Calculated properties

| Compound | Space group | System | experiment | Functional | Remark | Result |
|---|---|---|---|---|---|---|
| Bi₃SbSe₃Te₃ | - | nanosheet | - | DFT-PBE | doubtful | E_vac − E_VBM 5.7 eV |
| Au₃In | Pmmn, no. 59 | - | - | MS2 | - | mean density of states in a window of roughly ±0.4 eV centred on E_F 0.306 states/eV per atom |
| AsIn₂P | R3m, no. 160 | (112̄0) surface plane, 8.5 Å film | - | DFT-PBEsol | - | electron affinity χ 4.0 eV |
| HfSe₂Te₂Ti | P2/m, no. 10 | - | - | MACE-MPA-0 (machine-learned potential) | doubtful: it includes the strain energy of another functional's geometry | ΔE_f -1.0 eV/atom |
| GaAl5As4Sb2 | P1 | Zn substituting for Al (site 3 of 5), 1 in 10 | - | DFT-PBEsol | - | ΔE_sub 0.8 eV |
| Cs₄Li₃NaO₈Si₂ | P1, no. 1 | - | - | DFT-PBE | - | ΔE_f -2.1 eV/atom |
| molybdenum diselenide | - | phosphorus substitutional on selenium in a sheet, 4.17% P | - | DFT-PBEsol | - | thickness excluding van der Waals radii 3.385 angstrom; average distance from the dopant site to its 3 nearest neighbors 2.406 angstrom; relative change in area per atom -0.155 % |
| Al₆NiPt₂Ru₃ | Cmmm, no. 65 | - | - | DFT (r2SCAN) | - | mean density of states in a window of roughly ±0.4 eV centred on E_F 0.265 states/eV per atom |
| Sn3Ag4In5 | Cm | - | - | PET-MAD-S 1.6 (machine-learned potential) | - | bulk elastic modulus 57 GPa |
| BaMg₄Si₃ | P4/mmm, no. 123 | neutral vacant silicon site (8-fold site), 32-atom cell, from the pure elements | - | PBE+D4 | doubtful: it includes the strain energy of another functional's geometry | defect formation enthalpy ΔH_f 1.9 eV |
| MoSi₄W | Cmmm, no. 65 | (0 1 0) surface plane, 15.7 Å film | - | PET-MAD-S 1.6 (machine-learned potential) | - | surface energy per unit area 2.1 J m⁻² |
| Sb₂Se₂Te | R3̄m, no. 166 | neutral interstitial hydrogen atom, under +1% of biaxial strain in the (0001) plane (on the ordered crystal's own axes), 35-atom cell | - | PBE+D3(BJ) | - | calculated E_LUMO − E_HOMO 0.000 eV; calculated maximum bandgap in the neighbourhood of the Fermi energy 0.241 eV |
| MnNi₂P₂Sc | Pmc2₁, no. 26 | (0 1 0) surface plane, 20.6 Å film | - | DFT-PBEsol | - | total magnetic moment per atom 0.5 Bohr magnetons per atom |
| MnP-type palladium monosilicide | - | (1 0 0) surface plane, 11.1 Å film | - | DFT-PBEsol | - | mean nearest-neighbor separation 2.408 angstrom; separation of the film's two opposite outermost atomic planes 10.02 angstrom; minimum interatomic distance 2.361 angstrom |
| 2H-molybdenum ditelluride | - | nanosheet, 3 layers | MoTe2 (P63/mmc): smallest direct gap 1.06 eV (roughly, as the A exciton's energy, at an unstated temperature, by spectroscopic ellipsometry, on exfoliated multilayer flakes) | HSE06@PBE | - | calculated lowest direct bandgap 1.439 eV |
| Al₃CuNi | P3m1, no. 156 | - | - | DFT-PBE | - | minimum optical phonon frequency ω_min at the Γ point (imaginary modes negative) 156.6 cm⁻¹ |
| α-aluminum oxide | - | - | formation enthalpy -1675.7 kJ/mol, or -3.4735 eV/atom (rhombohedral, 298 K) | DFT-PBEsol | - | ΔE_f -3.1 eV/atom |
| copper | - | film, in (0001) orientation,, about 15 Å thick, with Au for the outermost Cu | - | DFT-PBE | - | work function φ 5.0 eV |
| Na10In2Se7S | Pm | - | - | DFT-PBEsol | - | mass density 3.394 g cm⁻³; mean nearest-neighbor separation 2.711 angstrom; a-axis length 6.905 angstrom; b-axis length 9.157 angstrom; unit-cell parameter c 8.081 angstrom; angle between the a and c axes of the conventional cell 90.59 deg |
| K₂NbO₆Ta | Fm3̄m, no. 225 | neutral vacant tantalum site, 40-atom cell, from the pure elements | - | PET-OMat-S+D3(BJ) (machine-learned potential) | - | defect formation enthalpy ΔH_f 17.6 eV |
| zirconium silicate | I4̄m2, no. 119 | (1 0 0) surface plane, 3.7 Å film | - | DFT-PBEsol | - | E_vac − E_VBM 7.4 eV |
| MgPbZr2S6 | Pm | Ta substituting for Zr, 1 in 6 | - | PET-OMat-S (machine-learned potential) | - | ΔE_sub 1.9 eV |
| NiPdTe₄ | C2/m, no. 12 | (0 1 0) surface plane, 8.0 Å film | - | DFT-PBE | - | mean density of states in a window of roughly ±0.2 eV centred on E_F 0.637 states/eV per atom |
| C₆Yb | P6₃/mmc, no. 194 | neutral vacant carbon site, 56-atom cell | - | DFT (r2SCAN) | - | mean density of states in a window of roughly ±0.4 eV centred on E_F 0.376 states/eV per atom |
| CNa₂O₇PSc | P2₁/m, no. 11 | arsenic substitutional on phosphorus, 1 in 4 | - | DFT-PBE | - | a-axis length 5.420 angstrom; b-axis length 6.796 angstrom; unit-cell parameter c 9.183 angstrom; average distance from the dopant site to its 4 nearest neighbors 1.724 angstrom; atomic volume change ΔΩ/Ω_0 1.773 % |
| GeS₄Sb₂ | R3m, no. 160 | - | - | DFT (LDA) | - | calculated E_LUMO − E_HOMO 0.112 eV |
| CdHgSTe | R3m, no. 160 | antimony substitutional on tellurium, 1 in 7 | - | DFT-PBEsol | doubtful | net spin magnetization integrated over the cell 0.241 μB; largest local spin magnetic moment μ_spin 0.039 μB |
| BBeTi | P6̄m2, no. 187 | neutral vacant titanium site, 24-atom cell | - | DFT-PBEsol | - | mean density of states in a window of roughly ±0.4 eV centred on E_F 0.482 states/eV per atom |
| MnIn2O4 | Fd-3m | - | - | DFT-PBEsol | not the ground state | average volume per atom 13 Å³ per atom |
| Mg2SnSiN4 | I-4 | Al substituting for Sn, 1 in 4 | - | SevenNet-0 (machine-learned potential) | - | ΔE_sub -1.9 eV |
| HfSi₂Ti | - | film, in (100) orientation,, about 7 Å thick (on the ordered crystal's own axes), with Nb for the outermost Ti | - | hybrid DFT (HSE06) | - | calculated E_g 0.0 eV |
| α-germanium telluride | R3m, no. 160 | (112̄0) surface plane, 4.2 Å film | - | PW91 | - | calculated lowest direct bandgap 0.637 eV |